lutetium orthotantalate [Cmc21, orthorhombic] / MACE-MPA-0+D3(BJ) (machine-learned potential) / lowest q = 0 optical phonon frequency ν_opt (minus sign if imaginary): 73.13 cm⁻¹
Nb2MoZn [P4/mmm], -1.5% uniaxial strain along [110] / r2SCAN / cell parameter a: 3.263 Å / lattice constant c: 6.135 Å / density: 8.827 g/cc / average distance from each atom to its closest neighbor: 2.747 Å / shortest Mo nearest-neighbour distance: 2.741 Å / largest Mo–ligand distance in the first coordination shell: 3.263 Å
kesterite ZnAg2SiS4 / HSE06 / V/N: 21.0 Å3/atom
GaIrCu2 [P4/mmm, tetragonal] / r2SCAN+SOC / mean density of states in a window of roughly ±0.2 eV centred on EF: 0.272 states/eV per atom / mean Fermi speed: 6.146 10⁵ m/s
niobium tetratelluride [P4/mcc, tetragonal] / PBEsol / V/N: 28.6 Å3/atom [expt.: volume = 28.88 Å³/atom (diffraction)]
Ca2CdZnSe2S2 [C2] / HSE06 / isotropic aggregate VS: 1.663 km s⁻¹ / Debye temperature from elastic constants: 183.7 K
Al5Pt [P-3m1, trigonal] / EAM (force field) (remark: doubtful: it relaxed to a cell whose proportions differ from the given one's by over 8%) / compression modulus: 93 GPa
Li3Ti3Ir3SnSi2 [Imm2] / r2SCAN / V/N: 13.9 Å3/atom
distrontium divanadate [C2/m, monoclinic], constrained to the Ba2V2O7 lattice / r2SCAN-L / computed minimum direct band gap: 3.431 eV [expt.: unstrained Sr2V2O7 (P-1): band gap = 2.97 eV (powder, UV-visible absorption edge)]
PbGe7 [P-4m2, tetragonal] / r2SCAN / density: 5.957 g/cc / average distance from each atom to its closest neighbor: 2.507 Å / cell parameter a: 4.116 Å / lattice constant c: 11.77 Å / average Pb-site bond length (4 nearest neighbors): 2.673 Å
MoZrSiGe [Pmm2, orthorhombic], constrained to the TiMoSiGe lattice / HSE06 / mean density of states in a window of roughly ±0.2 eV centred on EF: 0.395 states/eV per atom
orthorhombic perovskite lanthanum gallium oxide, -1.5% (001) biaxial strain / MS-PBEl / computed E_gap: 4.02 eV [expt.: unstrained LaGaO3 (orthorhombic perovskite, Pnma): band gap = 4.4 eV]
NbTiCN [P-6m2], on the lattice of NbMoCN / MN15-L / mean density of states in a window of roughly ±0.2 eV centred on EF: 0.354 states/eV per atom
In2SiS [R-3m, rhombohedral] / HSE03 / computed E_gap: 0.00 eV
Mn2CoSn [F-43m], +2.4% uniaxial strain along [111], other dimensions held / PBEsol (remark: doubtful) / mean density of states in a window of roughly ±0.2 eV centred on EF: 1.094 states/eV per atom / mean Fermi speed: 1.062 10⁵ m/s / spin polarization ratio near the Fermi energy: 75.88 % / maximum spin magnetic moment on a single atom: 3.048 Bohr magnetons / strain energy: 6.112 meV/atom / uniaxial stress (tension positive): 6.170 GPa
LiLaSTe [P3m1] / LDA (VWN) / harmonic average of the effective mass of holes over crystal directions: 0.534 m_e
RuV2TiN2 [Imm2, orthorhombic] / SevenNet-0 (machine-learned potential) / Voigt–Reuss–Hill shear modulus: 60.37 GPa / Young's modulus (Voigt–Reuss–Hill average): 163.0 GPa / νH: 0.350 / longitudinal sound velocity vl (polycrystalline): 6.074 km s⁻¹ / isotropic aggregate VS: 2.916 km s⁻¹ / Debye temperature from elastic constants: 440.7 K
InZnZr [P63/mmc, hexagonal] / r2SCAN / mean density of states in a window of roughly ±0.2 eV centred on EF: 0.816 states/eV per atom / direction-averaged Drude plasma frequency: 3.620 eV / Drude plasma frequency for light polarized along c: 4.162 eV / orientation-averaged ρλ product: 14.52 10⁻¹⁶ Ω m² / (ρλ)_ab: 16.86 10⁻¹⁶ Ω m² / ρλ along the c-axis: 11.37 10⁻¹⁶ Ω m²
HfSSe [P3m1, trigonal], -4.5% (0001) biaxial strain / r2SCAN+D3(BJ) / strain energy: 55.03 meV/atom / mean in-plane stress (negative in compression): -8.836 GPa
Al3In3P5As [P3m1, trigonal] / PBEsol (remark: doubtful) / me*: 0.16 m_e
PbAg2SiS2Se2 [C2, monoclinic] / PET-MAD-S 1.6 (machine-learned potential) / V/N: 23.9 Å3/atom
Ti4P5 [I4/m, tetragonal] / PET-OMat-S (machine-learned potential) / C44: 39.50 GPa / νH: 0.254 / longitudinal sound velocity vl (polycrystalline): 6.816 km s⁻¹ / isotropic aggregate VS: 3.914 km s⁻¹ / Debye temperature from elastic constants: 508.1 K
CoFe5 [P-62m, hexagonal] / EAM (force field) / V/N: 11.6 Å3/atom
GaAl3Te2SeS [Cm, monoclinic] / rVV10 / compression modulus: 27 GPa